Simulation summary

Task: estimate the DFT (r2SCAN) result for BaMgPb (space group P4/nmm).
Answer: enthalpy of formation -0.65 eV/atom

Task: estimate the hybrid DFT (HSE06) result for Li₅NBr₂ (space group Immm).
Answer: enthalpy of formation -1.09 eV/atom

Q: What does DFT (r2SCAN) give for PbSb₃ (space group R3̄m)?
A: The enthalpy of formation is -0.01 eV/atom.

Task: estimate the r2SCAN+D3(BJ) result for W₃MoSe₆Te₂ (space group Pmm2).
Answer: enthalpy of formation -0.50 eV/atom

Q: What does hybrid DFT (HSE06) give for BaAl₂SnO₆ (space group R3̄)?
A: The enthalpy of formation is -2.71 eV/atom.

Q: What does MACE-MPA-0 (machine-learned potential) give for MoZrN₂ (space group P6̄m2) (remark: doubtful: it relaxed to a cell whose proportions differ from the given one's by over 8%)?
A: The enthalpy of formation is -0.87 eV/atom.

Task: estimate the DFT (r2SCAN) result for MgScPt₄Ga₂ (space group Amm2).
Answer: enthalpy of formation -0.92 eV/atom

Q: What does DFT (r2SCAN) give for SrLaCu₂Al₁₂ (space group I4/mmm)?
A: The enthalpy of formation is -0.27 eV/atom.

Q: What does MS0 give for Hf₄MgN₂O (space group P6̄m2)?
A: The enthalpy of formation is -1.44 eV/atom.

Task: estimate the DFT-PBEsol result for LaRu₂SiP (space group I4mm).
Answer: enthalpy of formation -1.03 eV/atom

Q: What does PBEsol+D3(BJ) give for Ga7As3Sb4 (space group R3) (remark: doubtful: it includes the strain energy of another functional's geometry)?
A: The enthalpy of formation is -0.15 eV/atom.

Task: estimate the MACE-MPA-0 (machine-learned potential) result for CoPd2Ni4 (space group R3m).
Answer: enthalpy of formation 0.08 eV/atom

Task: estimate the RPA@r2SCAN result for Li₂O (space group P4₂/mnm).
Answer: enthalpy of formation -1.97 eV/atom
In experiments on Li2O (Fm-3m), the formation enthalpy is -598 kJ/mol, or -2.066 eV/atom (298 K, Kubaschewski thermochemical tables).

Task: estimate the DFT-PBEsol result for ScIr₂Hf (space group Fm3̄m).
Answer: enthalpy of formation -0.96 eV/atom

Q: What does DFT (r2SCAN) give for Y₂CoPt₃Si₄ (space group P4̄m2)?
A: The enthalpy of formation is -1.08 eV/atom.

Q: What does DFT-PBEsol give for SrLa₂Al₂Ge₄ (space group P1̄) (P1̄ ordered phase)?
A: The enthalpy of formation is -0.63 eV/atom.

Q: What does PET-OMat-S (machine-learned potential) give for Ti2WAl3 (space group Cmmm)?
A: The enthalpy of formation is -0.29 eV/atom.

Q: What does DFT (LDA) give for ZrRuOsAl (space group F4̄3m)?
A: The enthalpy of formation is -0.53 eV/atom.

Q: What does r2SCAN+D3(BJ) give for PdSiS₄ (space group P2/m) (remark: doubtful: it includes the strain energy of another functional's geometry)?
A: The enthalpy of formation is -0.57 eV/atom.

Task: estimate the rSCAN result for W₆PtRh (space group P4/mmm) (remark: doubtful: it includes the strain energy of another functional's geometry).
Answer: enthalpy of formation 0.10 eV/atom

Q: What does WC give for Co₂CuAl₄ (space group R3̄m) (remark: doubtful: it includes the strain energy of another functional's geometry)?
A: The enthalpy of formation is -0.41 eV/atom.

Task: estimate the DFT (r2SCAN) result for RbMgSb (space group P4/nmm).
Answer: enthalpy of formation -0.73 eV/atom

Task: estimate the DFT (r2SCAN) result for Cu₃AgZn₂Si₂S₈ (space group C2).
Answer: enthalpy of formation -0.65 eV/atom

Task: estimate the vdW-DF result for ZnTiCl₆ (space group Fm3̄m).
Answer: enthalpy of formation -1.42 eV/atom

Task: estimate the rev-vdW-DF2 result for AlB3N2As2 (space group P-6m2).
Answer: enthalpy of formation 1.55 eV/atom

Q: What does OFR2 give for Cr6AgSe8 (space group R-3) (remark: doubtful: it includes the strain energy of another functional's geometry)?
A: The enthalpy of formation is -0.42 eV/atom.

Task: estimate the MACE-MPA-0 (machine-learned potential) result for In₂GaPAs₂ (space group Imm2).
Answer: enthalpy of formation -0.27 eV/atom

Task: estimate the DFT (LDA) result for FeCoRuGe (space group P3m1) (ordered P3m1 structure with 33% unlike-atom pairs) (remark: doubtful: it includes the strain energy of another functional's geometry).
Answer: enthalpy of formation -0.08 eV/atom

Task: estimate the DFT (r2SCAN) result for C₄N₅Te₃ (space group P1̄) (remark: doubtful: it includes the strain energy of another functional's geometry).
Answer: enthalpy of formation 0.55 eV/atom

Q: What does DFT (LDA) give for LiNi₂ (space group Fd3̄m)?
A: The enthalpy of formation is -0.01 eV/atom.

Task: estimate the PET-MAD-S 1.6 (machine-learned potential) result for K₂NaLaF₆ (space group P4/mbm).
Answer: enthalpy of formation -3.49 eV/atom

Q: What does RPA@r2SCAN give for Ag₇Cu (space group I4/mmm) (remark: doubtful: it includes the strain energy of another functional's geometry)?
A: The enthalpy of formation is 0.04 eV/atom.